crystal & symmetry & case & theory & remark & result & experiment \\
\hline
Ca$_3$TeSe$_2$ & P6$_3$/mmc & - & r²SCAN & - & magnetic moment per atom 0.0 μB per atom & - \\
Ca$_2$ZnO$_3$ & Cmc2$_1$ & - & r²SCAN & - & formation energy -2.6 eV per atom & - \\
Cu2Ni2O5 & P2/c & - & r2SCAN+U & - & volume 10 Å³ per atom & - \\
Rh$_2$SbTe$_6$ & P2$_1$ & - & r2SCAN+rVV10 & - & ρ$_{calc}$ 7.83 g/cm³; decomposition energy (negative if stable) 43 meV atom⁻¹; cohesive energy (E$_{coh}$) 3.60 eV per atom & - \\
SrMo$_2$O$_6$ & Pmma & - & r²SCAN & the magnetic order is undecided & maximum on-site magnetic moment 0.58 Bohr magnetons; spontaneous magnetization 0.17 T & - \\
MgSe & P4222 & - & DD-RSH-CAM with spin-orbit coupling & - & calculated band gap 3.5 eV & MgSe (zinc blende, F-43m): band gap 4.05 eV (300 K) \\
CrReO$_4$ & P2/c & - & r2SCAN+U & - & volume 10 Å³ per atom & CrReO4 (C2/m): volume 10.23 Å³/atom (diffraction) \\
Zn$_4$TiO$_5$ & P$\bar{6}$m2 & - & r2SCAN+U & - & formation energy -1.8 eV per atom & - \\
Ba2CoN & I4/mcm & - & r²SCAN & - & formation energy -0.4 eV per atom & - \\
Cu$_3$H$_2$Si$_4$CO$_{14}$ & P$\bar{1}$ & - & r2SCAN+U+rVV10 & - & volume 11 Å³ per atom & - \\
palladium ditelluride (PdTe$_2$) & P$\bar{3}$m1 & - & GGA-PBEsol & - & magnetic moment per atom 0.0 μB per atom & - \\
Tl3FeI5 & Ibam & - & r2SCAN+U+rVV10 & - & volume 37 Å³ per atom & - \\
NaAlTe$_2$ & I$\bar{4}$2d & - & r2SCAN+rVV10 & - & ρ$_{calc}$ 3.84 g/cm³; cohesive energy (E$_{coh}$) 3.27 eV per atom & - \\
Y$_3$MnO$_6$ & C2/m & - & r2SCAN+U & - & volume 13 Å³ per atom & - \\
strontium iodide (SrI$_2$) & P4$_2$/mnm & type: fluorite & the RPA on a second structure type (on r2SCAN's orbitals) & - & RPA energy difference E(fluorite) − E(this structure) 11 meV atom⁻¹; abs(E − E$_{fluorite}$) in the RPA 11 meV atom⁻¹ & - \\
YPSe$_3$ & Pna2$_1$ & - & r2SCAN+rVV10 & - & magnetic moment per atom 0.0 μB per atom & - \\
LiZn$_2$ScS$_4$ & P$\bar{3}$m1 & - & r2SCANh & - & calculated band gap 2.6 eV & - \\
Ca2SnS4 & P21/m & - & r2SCAN+rVV10 & - & formation energy -1.4 eV per atom & - \\
NbBe$_{12}$ & Cmcm & - & r²SCAN & - & formation energy -0.2 eV per atom & NbBe12 (I4/mmm): formation enthalpy -29.8 kcal/mol (298 K) \\
Sr$_6$BiFe(BO$_3$)$_6$ & R$\bar{3}$ & - & r2SCAN+U & - & volume 13 Å³ per atom & - \\
SrLaCuN$_2$ & C2/m & - & r²SCAN & - & formation energy -1.0 eV per atom & - \\
Zr$_3$O & R$\bar{3}$c & - & r²SCAN & - & ρ$_{calc}$ 6.68 g/cm³; cohesive energy (E$_{coh}$) 6.50 eV per atom; DOS at the Fermi level 0.343 per eV per atom & - \\
YSi$_2$N$_3$ & Pnma & - & r²SCAN & - & volume 13 Å³ per atom & - \\
Fe$_2$In$_2$Th$_4$AsPO$_{10}$ & P4mm & - & r²SCAN & - & ρ$_{calc}$ 7.85 g/cm³; decomposition energy (negative if stable) 117 meV atom⁻¹; cohesive energy (E$_{coh}$) 6.43 eV per atom; DOS at the Fermi level 0.03 per eV per atom & - \\